GdPt5Al2 (I4/mmm): calculated and measured properties

### Lattice constant c
| source | value | notes |
|---|---|---|
| lab | 15.011 Å | polycrystal, Guinier powder X-ray diffraction |
| PBEsol | 15.04 Å | calculated |

### Lattice constant a
| source | value | notes |
|---|---|---|
| lab | 4.093 Å | polycrystal, Guinier powder X-ray diffraction |
| PBEsol | 4.08 Å | calculated |